Calculations on V₂WHfN₄ in #156 with GGA-PBEsol yield a ρ of 11.22 g/cc, a mean NN distance of 2.112 Å, an a of 2.838 Å, a unit-cell parameter c of 22.07 Å and a mean distance between the vanadium site and the 6 closest atoms of 2.090 Å. Calculations on Ga₄Al₂P₅Sb in #8 ((010)-plane biaxial strain: +0.8%) with GGA-PBEsol yield a computed smallest valence-to-conduction band gap at the same k-point of 0.521 eV. With GGA-PBE, we obtain for a 2D sheet of InCr₃O₄Cl₄ (under an in-plane biaxial strain of -1.5%) (remark: doubtful) an electron affinity χ of 4.35 eV. Calculations on Pt4Au3 in R3m with PET-OMat-S (machine-learned potential) yield an E_f of 0.01 eV atom⁻¹. Experiment gives unstrained BiSbSe2Te (R3m) a highest zone-centre phonon of 186.6 cm⁻¹ (5 K, polarised Raman scattering). Calculations on BiSbSe₂Te in #160 (+2.4% biaxial strain in (0001), no Poisson relaxation) with LDA (remark: without LO-TO splitting) yield a highest Γ-point phonon frequency of 171 1/cm. Calculations on Sr₂HfSnO₆ in #12 with LAK (remark: doubtful: it includes the strain energy of another functional's geometry) yield an E_f of -3.19 eV atom⁻¹. Measurements on TiAl3 (γ, I4/mmm) find a formation enthalpy of -142.3 kJ/mol. With r²SCAN, we obtain for D023 TiAl₃ in #139 (remark: doubtful: it includes the strain energy of another functional's geometry) an E_f of -0.45 eV atom⁻¹. Experiment gives BaSnO3 (Pm-3m) a band gap of 3.1 eV (perovskite). Calculations on cubic BaSnO₃ with GW (G0W0@PBE) yield a computed band-gap energy of 2.01 eV. When GaSb (F-43m) is measured, the formation enthalpy is -41.9 kJ/mol. Calculations on GaSb in Fm-3m with r²SCAN (remark: doubtful: it includes the strain energy of another functional's geometry) yield an E_f of 0.07 eV atom⁻¹. With r²SCAN, we obtain for Ag2CoSn in Fm-3m a computed band-gap energy of 0.00 eV. Calculations on Li₂PbNSb in #123 with PET-OMAD-S (machine-learned potential) yield a Hill-averaged shear modulus G_H of 16.62 GPa, an isotropic Young's modulus in the Voigt–Reuss–Hill (VRH) scheme of 45.27 GPa, an elastic stiffness c11 of 72.99 GPa, an elastic stiffness c12 of 59.48 GPa, an elastic stiffness c13 of 29.70 GPa and an elastic stiffness c33 of 107.7 GPa. With GGA-PBEsol, we obtain for stannite Ag₂ZnSnS₄ a volume of 22.2 Å³ per atom.